| crystal | space group | case | method | remark | top zone-centre optical mode [cm^-1] | measured |
|---|---|---|---|---|---|---|
| Mn3Ni2 | P4/mmm, #123 | - | DFT-r2SCAN | doubtful; without LO-TO splitting | 271 | - |
| ReO3-type WO3 | - | - | PBEsol+SOC | without LO-TO splitting | 574 | - |
| TaRh | Pmma | - | PBEsol+SOC | without LO-TO splitting | 200 | - |
| thortveitite (Sc2Si2O7) | C2/m | +3% biaxial strain in the (100) plane, other dimensions held | r2SCAN+D3(BJ)-ATM | without LO-TO splitting | 1128 | - |
| Ba2LaRuO6 | R-3, #148 | - | DFT-PBEsol | not the ground state; without LO-TO splitting | 730 | - |
| Sc2Se | P4/nmm, #129 | using the Sc2S cell parameters | DFT-HSE06 | without LO-TO splitting | 278 | - |
| Fr2Au6Se3S | Cm, #8 | - | DFT-r2SCAN | without LO-TO splitting | 324 | - |
| VCrB2 | Amm2, #38 | pressurized to 2.5 GPa | DFT-PBEsol | without LO-TO splitting | 827 | - |
| BiCuO4 | Cmmm | +1% biaxial strain in the (001) plane, other dimensions held | DFT-HSE06 | without LO-TO splitting | 687 | - |
| RuPdNi2 | P4/mmm, #123 | - | DFT-r2SCAN | doubtful: a missing or small moment may come from starting with too little spin, or none; without LO-TO splitting | 249 | - |
| MoNi3 | I4/mmm, #139 | using the MoPt3 cell parameters | DFT-PBEsol | without LO-TO splitting | 134 | - |
| Mg2CdHgTe4 | P3m1, #156 | -1% equibiaxial strain in (0001) | DFT-PBEsol | without LO-TO splitting | 268 | - |
| Ti3MoIr2 | Cmmm, #65 | +1% biaxial (001) strain at constant perpendicular cell length | DFT-HSE06 | without LO-TO splitting | 300 | - |
| Ag4TeS7 | P1 | +3.6% biaxial strain in the (001) plane | DFT-PBEsol | without LO-TO splitting | 410 | - |
| CaMgRh2C2 | Fmmm | - | DFT-r2SCAN | without LO-TO splitting | 853 | - |
| Sr2ZnO2Br2 | C2/m, #12 | - | DFT-r2SCAN | without LO-TO splitting | 696 | - |
| BaMgTe2 | Cmcm, #63 | - | DFT-r2SCAN | without LO-TO splitting | 283 | - |
| TaNbCu3Al3 | P4mm, #99 | - | PET-OMAD-S (machine-learned potential) | without LO-TO splitting | 344 | - |
| Hf2Al | P-62m, #189 | using the Ti2Al cell parameters | DFT-HSE06 | without LO-TO splitting | 424 | - |
| MgNi2Al | P4/mmm, #123 | - | DFT (LDA) | without LO-TO splitting | 370 | - |
| Sr4NiPtCu2P4 | Imm2, #44 | +1% equibiaxial strain in (001) | MACE-MPA-0 (machine-learned potential) | without LO-TO splitting | 284 | - |
| In2PAs | R3m | - | DFT-PBEsol | without LO-TO splitting | 318 | - |
| Ga2Al3P3Bi2 | Imm2, #44 | - | DFT-r2SCAN | without LO-TO splitting | 418 | - |
| GaP | P4_2/mnm, #136 | - | DFT-r2SCAN | without LO-TO splitting | 400 | GaP (F-43m): highest zone-centre phonon = 364.2 cm⁻¹ (far-infrared ellipsometry) |
| Cd5S3Te2 | I-4m2, #119 | -0.75% axial strain in the [001] direction | PET-OMAD-S+D3(BJ) (machine-learned potential) | without LO-TO splitting | 286 | - |
| BaSrCa2Sb2O | I4mm, #107 | - | MACE-MPA-0 (machine-learned potential) | without LO-TO splitting | 284 | - |
| Ga4AlAsSb4 | R3m | - | DFT-PBEsol | without LO-TO splitting | 323 | - |
| 4H hexagonal Ag | - | -2% equibiaxial strain in (0001) | GFN1-xTB (tight binding) | without LO-TO splitting | 155 | - |
| Au2CuSbSe4 | I-42m, #121 | pressurized to 1 GPa | DFT-r2SCAN | without LO-TO splitting | 192 | - |
| Hg6SSe2Te3 | P3m1, #156 | - | DFT-r2SCAN | without LO-TO splitting | 238 | - |
| La2CuPS5 | Ima2, #46 | - | DFT-PBEsol | without LO-TO splitting | 460 | - |
| Zn2CdHgS3Se | Pm, #6 | +1.2% equibiaxial strain in (001) | DFT-r2SCAN | without LO-TO splitting | 306 | - |